Computed values

We ran r2SCAN+U on Ba4Fe4O11 (Amm2) and found that its net magnetic moment μ is 0.00 μB per atom.
We ran r2SCAN+U on MnTcO3 (R-3) and found that its energy of the lowest non-ferromagnetic order relative to the ferromagnetic state is -173.7 meV per magnetic atom.
When LiScHfO4 (P2/m) is calculated with HSE, the formation energy per atom is -3.19 eV per atom.
When BaBe2As2 (I4/mmm) (spin-unpolarized) is calculated with GGA-PBE, the V/N is 19.9 Å³/atom.
We ran GGA-PBE on Na2BeCl4 (P21/m) and found that its V/N is 24.2 Å³/atom.
When TlLuOS (R-3m) is calculated with r2SCAN+rVV10, the formation energy per atom is -2.31 eV per atom.
We ran r2SCAN+U on Sr2CrWO6 (P21/c) and found that its net magnetic moment μ is 0.20 μB per atom.
We ran HSE06+D3 on AgAu4I5 (I-42m) and found that its formation energy per atom is 0.00 eV per atom.
In the lab, Cu2ZnGeS4 (I-4) shows a band gap of 2.25 eV (single crystal, spectroscopic ellipsometry at room temperature). When kesterite-type Cu2ZnGeS4 is calculated with HSE, the theoretical bandgap energy is 2.00 eV.
We ran r²SCAN on Mn5CoGa2 (Amm2) and found that its V/N is 13.8 Å³/atom.
When K4ZnP2 (R-3m) is calculated with GGA-PBE, the net magnetic moment μ is 0.00 μB per atom.
When ScRh3Tl2 (P-3m1) is calculated with r²SCAN, the bulk modulus is 157 GPa.